First-principles data

Q: What does r2SCAN meta-GGA give for the (021) facet of monoclinic Ca2InRuO6 (space group C2/m, no. 12) (remark: may be polar)?
A: The specific surface energy is 1.42 J m-2.

Q: What does Boltzmann equation in the hybrid HSE06 give for trigonal Ca2VO3 (space group P-3m1, no. 164)?
A: The wave-like tunneling fraction of κ_L at 300 K from the Boltzmann transport equation with HSE06 is 1.09 % and the average phonon broadening relative to mode frequency at 300 K from the BTE with the HSE06 hybrid functional is 0.98 %.

Task: estimate the r2SCAN meta-GGA result for cubic Cs2VCl6 (space group Fm-3m, no. 225).
Answer: volume per atom 30.4 Å3/atom

Task: estimate the r2SCAN meta-GGA result for rock-salt NbC (space group Fm-3m, no. 225).
Answer: ρ 7.74 g cm⁻³, energy relative to competing phases 7 meV per atom, cohesive energy E_c 7.66 eV/atom and density of states at the Fermi level 0.35 per eV per atom
When it is measured, the density is 7.788 g/cm³ and the cohesive energy is 8.17 eV per atom (cubic, atomization energy from thermochemical data at 298 K).

Task: estimate the r2SCAN meta-GGA result for cubic U3Ni3Sn4 (space group I-43d, no. 220).
Answer: largest atomic magnetic moment 2.16 μB, μ_0M_s 0.00 T, magnitude of the spin polarization at the Fermi level 0.00 % and energy change from FM to the most stable non-FM ordering -84 meV per magnetic atom

Q: What does G0W0@r2SCAN give for monoclinic PtSnO4 (space group P2/m, no. 10)?
A: The calculated E_g,dir − E_g (G0W0, no excitonic effects) is 0.00 eV.

Task: estimate the r2SCAN meta-GGA result for the (10-11) surface of ScTi (space group P-6m2).
Answer: specific surface energy 1.39 J m-2

Q: What does an optimally tuned hybrid (PBE-based, with a spin-orbit correction) give for hexagonal YGaO3 (space group P63cm, no. 185)?
A: The calculated difference between the minimum direct gap and the fundamental gap with the optimally tuned hybrid functional is 0.03 eV.

Q: What does r2SCAN+rVV10 give for orthorhombic HfZr2N4 (space group Cmcm, no. 63)?
A: The K_0 is 244 GPa.

Task: estimate the the Boltzmann equation for a metal (r2SCAN, scaled by Ziman's formula, with PBEsol's spin-orbit correction) result for orthorhombic CaMgAu (space group Pnma, no. 62).
Answer: phonon-limited resistivity at 77 K from the Ziman formula (r2SCAN, including any spin-orbit correction) 3.65 uOhm cm

Q: What does r2SCAN+rVV10 give for Sr3(BO3)P (space group P63/mmc)?
A: The magnetic moment per atom is 0.00 μ_B/atom.

Task: estimate the r2SCAN meta-GGA result for monoclinic Ti5Ru (space group C2/m, no. 12).
Answer: enthalpy of formation -0.28 eV/atom

Q: What does r2SCAN+rVV10, from the optical spectrum give for orthorhombic InPbBi (space group Pnma, no. 62)?
A: The Drude plasma energy ħω_p is 5.70 eV.

Q: What does r2SCAN with the coupling to phonons give for monoclinic Pd8GaGe2 (space group C2/m, no. 12)?
A: The r2SCAN Sommerfeld coefficient is 15.58 mJ/(mol K²).

Q: What does Boltzmann equation in r2SCAN give for tetragonal GdVO4 (space group I41/amd, no. 141) (remark: without scattering by spins)?
A: The max/min LTC anisotropy at 300 K (DFT-r2SCAN + BTE) is 1.24, the κ_lat along the lowest-conductivity axis (T = 300 K, r²SCAN) is 7.51 W m⁻¹ K⁻¹ and the κ_l,avg (300 K, phonon BTE, r2SCAN) is 8.11 W m⁻¹ K⁻¹.
Experimentally, GdVO4 (I41/amd) has a thermal conductivity of 9.5 W/(m K) (single crystal, along c, undoped, approximate literature average).

Q: What does DFT (PBEsol) give for cubic ZrAs (space group Fm-3m, no. 225)?
A: The lowest principal resistivity ρ_min at 300 K (phonon scattering only) is 33.61 uOhm cm, the ρ_max/ρ_min over crystal directions is 1.00, the Ziman resistivity ρ_e-ph at T = 77 K is 6.42 uOhm cm, the phonon-limited temperature coefficient of resistivity α (300 K) is 0.350 % per K, the Drude transport lifetime τ_tr at T = 300 K is 4.0 fs and the plasma frequency (PBEsol) is 6.07 eV.

Task: estimate the r2SCAN meta-GGA result for the (11-1) facet of monoclinic Ta2NbC2 (space group C2/c, no. 15).
Answer: specific surface energy 2.60 J m-2

Q: What does HSE06 hybrid DFT give for vacancy-ordered double perovskite Rb2PtCl6 (space group Fm-3m)?
A: The volume per atom is 29.0 Å3/atom.
Measurements on it find a volume of 26.82 Å³/atom (diffraction).

Task: estimate the r2SCAN meta-GGA result for the (110) surface of K3Ag9Sb4S12 (space group I-4) (remark: perhaps lowered by a distortion).
Answer: specific surface energy 0.33 J m-2

Task: estimate the r2SCAN meta-GGA result for rhombohedral TiGeO3 (space group R-3, no. 148).
Answer: volume per atom 14.5 Å3/atom

Task: estimate the r2SCAN meta-GGA result for orthorhombic CuInTeS (space group I212121, no. 24).
Answer: volume per atom 25.5 Å3/atom

Task: estimate the r2SCAN meta-GGA result for orthorhombic LuHf5Si4 (space group Amm2, no. 38).
Answer: ρ 10.61 g cm⁻³, energy relative to competing phases 42 meV per atom, cohesive energy E_c 6.27 eV/atom and density of states at the Fermi level 0.74 per eV per atom

Q: What does r2SCAN+rVV10 give for SiSe (space group Pmna)?
A: The ρ is 3.35 g cm⁻³, the energy relative to competing phases is 66 meV per atom and the cohesive energy E_c is 4.07 eV/atom.

Q: What does r2SCAN meta-GGA give for hexagonal SrPdAu4 (space group P-6m2, no. 187)?
A: The root-mean-square band velocity at E_F is 8.43 10⁵ m/s, the plasma frequency along the a axis is 4.82 eV, the b-axis plasma energy ħω_p is 4.82 eV and the c-axis plasma frequency is 5.31 eV.

Task: estimate the r2SCAN+U result for monoclinic Mn2VO5 (space group C2/m, no. 12).
Answer: volume per atom 13.6 Å3/atom

Task: estimate the r2SCAN meta-GGA result for monoclinic Mg3Hg2Se5 (space group C2, no. 5).
Answer: rigidity modulus 16 GPa and elastic modulus 43 GPa

Task: estimate the BSE on r2SCAN result for Cu2MgSiTe3S (space group Cm).
Answer: X-ray linear dichroism (XLD) at the sulfur K edge 0.31 Mb and redshift of the first sulfur K-edge peak from the conduction band onset by the Bethe-Salpeter equation 0.5 eV

Q: What does r2SCAN+rVV10 give for tetragonal Ag5Te3 (space group I4/mcm, no. 140)?
A: The K_0 is 42 GPa.

Task: estimate the r2SCAN+rVV10 result for Sc3Sb2Te (space group Immm).
Answer: ρ 5.57 g cm⁻³, energy relative to competing phases 14 meV per atom, cohesive energy E_c 4.68 eV/atom and density of states at the Fermi level 0.37 per eV per atom

Q: What does r2SCAN's bands fitted to HSE06's (with spin-orbit coupling) give for tetragonal Ag2ZnSiTe4 (space group I-42m, no. 121)?
A: The bandgap of the input band structure (HSE06 with SOC) is 0.75 eV.

Task: estimate the r2SCAN+rVV10 result for Zn2TeS (space group I-42d) (temperature: 300).
Answer: maximum directional lattice thermal conductivity at 300 K from the Boltzmann transport equation with r2SCAN 14.01 W m⁻¹ K⁻¹, isotropic average of the lattice thermal conductivity tensor at 300 K without isotopic disorder (phonon Boltzmann equation, r2SCAN meta-GGA) 14.95 W m⁻¹ K⁻¹, 4ph scattering rate Γ_4ph normalised by the total rate for heat-carrying modes at 300 K (BTE with r2SCAN force constants) 19.3 %, phonon mean free path at which the normalized cumulative κ_L reaches 0.5 (BTE with r2SCAN, T = 300 K) 202.3 nm, r2SCAN phonon thermal conductivity in the a direction at 300 K from Boltzmann transport theory 14.01 W m⁻¹ K⁻¹ and component of the lattice thermal conductivity tensor along b at 300 K (DFT-r2SCAN, BTE) 14.01 W m⁻¹ K⁻¹

Task: estimate the r2SCAN meta-GGA result for the (010) facet of monoclinic SrLaMgNbO6 (space group Pc, no. 7).
Answer: specific surface energy 1.26 J m-2